Simulation summary

At the r²SCAN+SOC level, TiRh4Zn2Ge [#123] shows a mean density of states in a window of roughly ±0.2 eV centred on E_F of 0.285 states/eV per atom.
At the PBEsol+SOC level, NpCuSbO [#129] shows a mean density of states in a window of roughly ±0.2 eV centred on E_F of 1.459 states/eV per atom, a maximum atom-resolved spin moment of 3.007 Bohr magnetons and a maximum absolute site-resolved orbital moment m_orb of 2.294 Bohr magnetons.
At the SOGGA level, NbPt2 [#71] shows a mean density of states in a window of roughly ±0.2 eV centred on E_F of 0.515 states/eV per atom and an average Fermi velocity of 6.383 10⁵ m/s.
According to LDA (VWN), TiPtGe [#129] has a mean density of states in a window of roughly ±0.2 eV centred on E_F of 0.306 states/eV per atom.
According to LAK, SrPtSi3 [#107] has a mean density of states in a window of roughly ±0.2 eV centred on E_F of 0.283 states/eV per atom.
According to DFT-PBEsol, CoIr3 [#221] (biaxial ε_∥ = -2.4%, (001) plane) has a mean density of states in a window of roughly ±0.2 eV centred on E_F of 1.370 states/eV per atom, an average Fermi velocity of 4.112 10⁵ m/s, a strain energy per atom of 31.45 meV per atom and a mean in-plane normal stress in the tension-positive convention of -16.63 GPa.
According to optPBE-vdW, Ba2CaNbS6 [C2/m] (at 4 GPa) has a mean density of states in a window of roughly ±0.2 eV centred on E_F of 0.571 states/eV per atom.
At the DFT-r2SCAN level, V2B [I4/mcm] (at 20 GPa) shows a mean density of states in a window of roughly ±0.2 eV centred on E_F of 0.531 states/eV per atom.
At the r²SCAN+rVV10 level, AgCu2I4 [#111] (at 1 gigapascals) shows a mean density of states in a window of roughly ±0.2 eV centred on E_F of 0.729 states/eV per atom.
According to MS1, Sn4Si2TeSe [#187] has a mean density of states in a window of roughly ±0.2 eV centred on E_F of 0.388 states/eV per atom.
As measured, unstrained Mn2AlB2 (Cmmm) has an ordered moment of 0.71 μB (for Mn, 1.6 K, neutron powder diffraction). At the DFT-PBEsol level, Mn2AlB2 MAB phase (ε_[001] = -1%, uniaxial) shows a mean density of states in a window of roughly ±0.2 eV centred on E_F of 0.540 states/eV per atom, a degree of spin polarisation around E_F of 11.08 %, a maximum atom-resolved spin moment of 0.319 Bohr magnetons, a strain energy per atom of 1.345 meV per atom and a σ (uniaxial, tension positive) of -4.625 GPa.
In experiments on unstrained Ni (Fm-3m), the ordered moment is 0.6 μB (for Ni, reduced to saturation at 0 K). According to rMS-RPBEl, hcp Ni [#194] (shear strain of +2.25% between the [0001] and [1-100] directions) has a mean density of states in a window of roughly ±0.2 eV centred on E_F of 1.204 states/eV per atom, an average Fermi velocity of 3.285 10⁵ m/s, a degree of spin polarisation around E_F of -73.25 %, a maximum atom-resolved spin moment of 0.713 Bohr magnetons, a strain energy per atom of 1.206 meV per atom and a shear stress of 1.599 GPa.
According to DFT-r2SCAN, Ni2In5 [#12] has a mean density of states in a window of roughly ±0.2 eV centred on E_F of 0.463 states/eV per atom.
At the DFT-PBEsol level, Ca2Ni2O5 [#123] (+3.6% biaxial (110) strain at constant perpendicular cell length) shows a mean density of states in a window of roughly ±0.2 eV centred on E_F of 0.629 states/eV per atom, a strain energy per atom of 28.04 meV per atom and a mean in-plane normal stress in the tension-positive convention of 10.55 GPa.
At the WC level, HfCrPt6 [#123] shows a mean density of states in a window of roughly ±0.2 eV centred on E_F of 0.975 states/eV per atom, a degree of spin polarisation around E_F of 55.35 % and a maximum atom-resolved spin moment of 2.919 Bohr magnetons.
According to DFT-r2SCAN, Nb3Ru3Ga2 [#160] has a mean density of states in a window of roughly ±0.2 eV centred on E_F of 0.685 states/eV per atom.
At the DFT-PBEsol level, K2CrSe2 [#72] (remark: not the ground state) shows a mean density of states in a window of roughly ±0.2 eV centred on E_F of 0.492 states/eV per atom, a degree of spin polarisation around E_F of 100 % and a maximum atom-resolved spin moment of 3.451 Bohr magnetons.
According to PBEsol+SOC, Ni3FePt4 [#123] has a mean density of states in a window of roughly ±0.2 eV centred on E_F of 1.404 states/eV per atom, a maximum atom-resolved spin moment of 2.893 Bohr magnetons and a maximum absolute site-resolved orbital moment m_orb of 0.071 Bohr magnetons.
At the DFT-PBEsol level, Hf4B3C [Pm-3m] shows a mean density of states in a window of roughly ±0.2 eV centred on E_F of 0.454 states/eV per atom, an arithmetic mean of the Voigt and Reuss shear moduli of 120.2 GPa, a modulus of elasticity (Hill average) of 300.1 GPa, a C11 of 447.5 GPa, a C12 of 73.92 GPa and a C44 of 88.82 GPa.
At the LDA (VWN) level, LiEuBi [#194] shows a mean density of states in a window of roughly ±0.2 eV centred on E_F of 1.826 states/eV per atom, a degree of spin polarisation around E_F of 98.41 % and a maximum atom-resolved spin moment of 6.811 Bohr magnetons.
According to DFT (LDA), V6PdPt [#200] has a mean density of states in a window of roughly ±0.2 eV centred on E_F of 1.523 states/eV per atom.
At the PBEsol+SOC level, FeCoPd6 [#123] (biaxial ε_∥ = -2.25%, (001) plane) shows a mean density of states in a window of roughly ±0.2 eV centred on E_F of 1.272 states/eV per atom, a maximum atom-resolved spin moment of 3.175 Bohr magnetons and a maximum absolute site-resolved orbital moment m_orb of 0.142 Bohr magnetons.
According to DFT (LDA), Ru3Mo4 [I4/mmm] has a mean density of states in a window of roughly ±0.2 eV centred on E_F of 1.270 states/eV per atom.
At the DFT-r2SCAN level, Ta2Nb5 [#139] (biaxial ε_∥ = +2%, (001) plane) shows a mean density of states in a window of roughly ±0.2 eV centred on E_F of 1.421 states/eV per atom, a strain energy per atom of 11.11 meV per atom and a mean in-plane normal stress in the tension-positive convention of 4.719 GPa.
According to DFT-r2SCAN, NbCo2NiSi5 [#156] (ε_[1-100] = +1%, uniaxial) has a mean density of states in a window of roughly ±0.2 eV centred on E_F of 0.214 states/eV per atom, a strain energy per atom of 0.901 meV per atom and a σ (uniaxial, tension positive) of 2.290 GPa.
At the vdW-DF2 level, cubic NbC (shear strain of +1.12% between the [110] and [001] directions) (remark: doubtful: the differences between the cells may be largely numerical noise or rounding) shows a mean density of states in a window of roughly ±0.2 eV centred on E_F of 0.409 states/eV per atom and an average Fermi velocity of 7.354 10⁵ m/s.
At the r²SCAN+D3(BJ) level, Mg2Cu [#164] (same cell size and shape as Al2Cu) shows a mean density of states in a window of roughly ±0.2 eV centred on E_F of 0.293 states/eV per atom.
According to DFT-r2SCAN, CoCu2Al3 [#164] (same cell size and shape as PtCu2Al3) has a mean density of states in a window of roughly ±0.2 eV centred on E_F of 0.311 states/eV per atom.
At the DFT-r2SCAN level, PbSiGe6 [#82] shows a mean density of states in a window of roughly ±0.2 eV centred on E_F of 0.011 states/eV per atom.
At the DFT-r2SCAN level, TaO2 [#225] shows a mean density of states in a window of roughly ±0.2 eV centred on E_F of 1.454 states/eV per atom, an average Fermi velocity of 1.776 10⁵ m/s and an E − E_rutile of 290.8 meV per atom.
At the DFT-PBEsol level, L12 AuCu3 [#221] shows a mean density of states in a window of roughly ±0.2 eV centred on E_F of 0.296 states/eV per atom and an average Fermi velocity of 8.492 10⁵ m/s.
According to WC, CaCuOSe [#129] (same cell size and shape as CaCuOTe) (remark: doubtful) has a mean density of states in a window of roughly ±0.2 eV centred on E_F of 0.973 states/eV per atom.